- niobium triselenide [P2₁/m]: BLYP (remark: it relaxed far from the starting structure; from a calculation that gave no moduli) elastic tensor component C11 0.3 GPa, elastic tensor component C12 0.8 GPa, elastic tensor component C13 2.4 GPa, elastic tensor component C33 19.4 GPa, elastic tensor component C44 12.3 GPa, elastic tensor component C66 1.5 GPa
- perovskite rubidium cobalt fluoride: PBE+U average volume per atom 14.8 Å3/atom
- YAuGe [P6₃mc]: r2SCAN+D4 heat of formation -0.92 eV atom⁻¹
- L12 YPd₃ [Pm3̄m]: revTPSS net magnetization 0.00 μB/atom
- colquiriite-type LiSAF: HSE06+D3 isotropic shear modulus 33.1 GPa, isotropic modulus of elasticity E 85.3 GPa, Poisson's ratio of a randomly oriented polycrystal 0.289, elastic tensor component C11 109 GPa, elastic tensor component C12 41.6 GPa, elastic tensor component C13 49.4 GPa [experiment: Young's modulus = 109 GPa (trigonal, 300 K)]
- Fe₂MnGa [Fm3̄m]: vdW-DF3-opt2 average volume per atom 11.2 Å3/atom
- AgSbO3 [Fd-3m]: PBE average volume per atom 14.2 Å3/atom [experiment: volume = 13.44 Å³/atom (298 K, diffraction)]
- Cs₂HgSn₃S₈ [P2₁2₁2₁]: PBEsol average volume per atom 30.4 Å3/atom [experiment: volume = 30.25 Å³/atom (293 K, diffraction)]
- BaV₆O₁₁ [P6₃/mmc]: HSEsol heat of formation -2.84 eV atom⁻¹
- copper indium telluride [I4̄2d], on the r2SCAN+rVV10 structure: r2SCAN0 calculated minimum direct band gap 1.85 eV [experiment: band gap = 0.95 eV]
- Ba2CuTeO6 [C2/m]: RPBE (remark: it relaxed far from the starting structure) highest phonon frequency as q → 0 including the nonanalytic term 633 1/cm
- Ba₂YGaTe₅ [Cmc2₁], on the r2SCAN+rVV10 structure: PBE0 calculated minimum direct band gap 1.70 eV [experiment: band gap = 1.08 eV (powder, diffuse reflectance)]
- YCrO4 [I41/amd]: PBE+D3 (remark: D3 may have made this false) local spin moment on Cr 0.75 μB
- greenockite (cadmium sulfide), on the r2SCAN+rVV10 structure: QSGW with the vertex calculated minimum direct band gap 2.70 eV [experiment: band gap = 2.42 eV (wurtzite, at Γ)]
- Fe₂CoGa [F4̄3m]: HSE06 average volume per atom 12.9 Å3/atom [experiment: Fe2CoGa (Fm-3m): volume = 11.99 Å³/atom (diffraction)]
- BaLa2In2Se7 [Pbam]: HSE06 calculated minimum direct band gap 1.61 eV
- alpha-lanthanum: vdW-DF2 a-axis lattice constant 3.888 Å, c-axis lattice parameter 12.482 Å [experiment: a = 3.774, c = 12.171 Å (α, hexagonal)]
- β-manganese sulfide: optB88-vdW TO phonon frequency at Γ 290 1/cm
- perovskite samarium scandate: PBEsol (remark: of the electrons alone, at long wavelengths) real part of the refractive index 2.21, birefringence Δn 0.0636 [experiment: SmScO3 (Pnma): refractive index = 2.07 (film, ellipsometry at 400 nm)]
- pyrophanite (MnTiO3) [R-3], on the r2SCAN+U structure: HISS calculated band gap 4.36 eV
- lithium gallium selenide [Pna2₁], on the r2SCAN structure: G0W0 and the Wannier-Mott model, for the lowest exciton, which may be dark or indirect (remark: with the binding by the Wannier–Mott model) calculated optical band gap 3.69 eV [experiment: band gap = 3.34 eV (single crystal, 298 K)]
- alpha-beryllium hydride: vdW-DF3-opt2 isotropic shear modulus 26.9 GPa, isotropic modulus of elasticity E 60.7 GPa, Poisson's ratio of a randomly oriented polycrystal 0.127, elastic tensor component C11 52.7 GPa, elastic tensor component C12 1.9 GPa, elastic tensor component C13 2.8 GPa
- cadmium silicon phosphide [I4̄2d]: HSEsol heat of formation -0.27 eV atom⁻¹ [experiment: formation enthalpy = -108.8 kJ/mol]
- spinel manganese ferrite [Fd3̄m]: optB86b-vdW elastic tensor component C33 204 GPa, elastic tensor component C44 64.4 GPa, elastic tensor component C66 64.4 GPa
- corundum-type Mg₄Ta₂O₉: PBEsol average volume per atom 10.8 Å3/atom [experiment: volume = 10.82 Å³/atom (diffraction)]
- rhombohedral sulfur [R3̄]: r2SCAN E_coh 2.88 eV atom⁻¹ [experiment: S (Fddd): cohesive energy = 277 kJ/mol, or 2.871 eV per atom (atomization enthalpy at 298 K)]
- LiGaO2 [Pna21]: PBEsol (remark: of the electrons alone, at long wavelengths) real part of the refractive index 1.83, birefringence Δn 0.0358 [experiment: refractive index = 1.7289 (single crystal, at 660 nm, least principal value)]
- Zr2Ag [I4/mmm]: revTPSS heat of formation -0.11 eV atom⁻¹
- CsCeCdSe₃ [Cmcm]: r2SCANh average volume per atom 34.0 Å3/atom [experiment: volume = 32.91 Å³/atom (153 K, diffraction)]
- antifluorite sodium telluride: B3LYP average volume per atom 33.1 Å3/atom [experiment: volume = 32.42 Å³/atom (diffraction)]
- CuHg(SeO3)2 [P21/c]: AM05 (remark: it relaxed far from the starting structure) a-axis lattice constant 7.613 Å, b-axis length 12.679 Å, c-axis lattice parameter 7.866 Å, beta 100.24 °
- potassium hydroxide [P2₁/c]: revPBE+D3 calculated minimum direct band gap 4.07 eV